Simulation summary

r2SCAN run on WO3 (Pm-3m, #221), +1.2% (111) biaxial strain finished: mean atomic volume = 13.8 Å^3/atom; vs experimental value: unstrained WO3 (P21/c): volume 13.24 Å³/atom (diffraction)
SevenNet-0 (machine-learned potential) run on MgBeZn2O4 (P3m1, #156) finished: mean atomic volume = 11.0 Å^3/atom
optB88-vdW run on SrPdCuGe2 (I-4m2, #119) finished: mean atomic volume = 19.6 Å^3/atom
vdW-DF-cx run on Cd2Hg2ZnS5 (I-4m2, #119) finished: mean atomic volume = 24.4 Å^3/atom
LDA run on MnCo2 (Fd-3m, #227) finished: mean atomic volume = 11.1 Å^3/atom
HSE06 run on hcp Ir (P6_3/mmc, #194) finished: mean atomic volume = 14.0 Å^3/atom; vs experimental value: Ir (Fm-3m): volume 14.15 Å³/atom (diffraction)
r2SCAN run on Al5P3As2 (Imm2), at 1 GPa finished: mean atomic volume = 21.1 Å^3/atom
rSCAN run on ScV2N3 (Immm, #71) finished: mean atomic volume = 9.4 Å^3/atom
MACE-MPA-0 (machine-learned potential) run on ZnAlNO (Pmc2_1, #26) finished: mean atomic volume = 11.3 Å^3/atom
OFR2 run on WMoPt2 (Cmmm, #65) finished: mean atomic volume = 15.1 Å^3/atom
PBEsol run on Sc3Al2N5 (R-3m), +1% biaxial strain in the (0001) plane finished: mean atomic volume = 10.2 Å^3/atom
PBEsol run on Mn6GaSn2Si3 (Cmmm) finished: mean atomic volume = 12.9 Å^3/atom
SevenNet-0 (machine-learned potential) run on CoFe (R-3m, #166) finished: mean atomic volume = 11.5 Å^3/atom; vs experimental value: CoFe (Pm-3m): volume 11.66 Å³/atom (diffraction)
rVV10 run on β-V2O5 (P2_1/m, #11), +2.4% [100] uniaxial strain finished: mean atomic volume = 11.8 Å^3/atom; vs experimental value: unstrained V2O5 (Pmmn): volume 12.65 Å³/atom (diffraction)
PET-OMat-S (machine-learned potential) run on Ge4SSeTe2 (R3m, #160), -1.5% (0001) biaxial strain finished: mean atomic volume = 25.2 Å^3/atom
PET-OMAD-S (machine-learned potential) run on AuAlS2 (I-42d, #122) finished: mean atomic volume = 20.5 Å^3/atom
r2SCAN run on Zn3InAlS6 (R3, #146) finished: mean atomic volume = 21.5 Å^3/atom
PBEsol run on Sr2Bi2Se7 (Imma, #74) finished: mean atomic volume = 29.8 Å^3/atom
PET-OMat-S+D3(BJ) (machine-learned potential) run on Ga3AlSb4 (Pm, #6) finished: mean atomic volume = 28.9 Å^3/atom
PBEsol run on CsRbAuI (F-43m, #216) finished: mean atomic volume = 39.7 Å^3/atom
HSE06 run on Al2B4AsP3Sb2 (Cm) finished: mean atomic volume = 17.0 Å^3/atom
r2SCAN run on Pd2Au2Zn (I4/mmm, #139) finished: mean atomic volume = 15.5 Å^3/atom
PBEsol run on La6Al2O (Fm-3m, #225), +0.75% [110] uniaxial strain finished: mean atomic volume = 27.3 Å^3/atom
PET-MAD-S 1.6 (machine-learned potential) run on Ti2Nb2C3N (Cmmm, #65) finished: mean atomic volume = 10.7 Å^3/atom